- CsMgBiBr6 (P-31c): DD-RSH-CAM calculated bandgap energy 5.63 eV
- Mg$_{3}$Cd$_{4}$Se$_{7}$ (R3m), on the lattice of Mg3Zn4Se7: HLE16 calculated bandgap energy 2.51 eV
- IrNiCu$_{2}$Ag$_{3}$ (Cm): DFT (PBEsol) calculated bandgap energy 0.00 eV
- Au$_{4}$Cu$_{3}$ (Immm): DFT (PBEsol) calculated bandgap energy 0.00 eV
- HfPtS3Te (P3m1), +3% uniaxial strain along [0001]: hybrid DFT (HSE06) calculated bandgap energy 0.80 eV
- Ga$_{4}$Si$_{2}$TeSe (I-4), at 4 GPa: DFT (r2SCAN) calculated bandgap energy 0.99 eV
- 1T-niobium diselenide (P-3m1), +1.2% uniaxial strain along [1-100]: r2SCAN+D3(BJ) calculated bandgap energy 0.00 eV; vs observed: unstrained NbSe2 (2H, P63/mmc): band gap = 0 eV (a metal, no gap)
- RhPtCuAl$_{6}$ (P4mm): PBEsol+DMFT calculated bandgap energy 0.00 eV
- YOBr (P4/nmm): HSE06+D3 calculated bandgap energy 5.82 eV
- NaFeSb$_{2}$O$_{6}$ (R3), on the lattice of NaFeBi2O6: hybrid DFT (HSE06) calculated bandgap energy 1.61 eV
- D019 Ti$_{3}$Sn (P6$_{3}$/mmc): TASK calculated bandgap energy 0.00 eV
- TaCoGe$_{2}$ (P4/nmm): PBEsol+DMFT calculated bandgap energy 0.00 eV
- NaLi2MoO4 (P-42c): hybrid DFT (HSE06) calculated bandgap energy 2.15 eV
- SrHfTeO$_{6}$ (P312): mTASK calculated bandgap energy 4.79 eV
- α-MoO3 (Pnma), +2.4% biaxial strain in the (010) plane: hybrid DFT (HSE06) calculated bandgap energy 3.64 eV; vs observed: unstrained MoO3 (orthorhombic alpha-MoO3, Pnma): band gap = 3.2 eV
- Mn$_{4}$As$_{3}$ (C2/m): hybrid DFT (HSE06) (remark: not the ground state) calculated bandgap energy 0.00 eV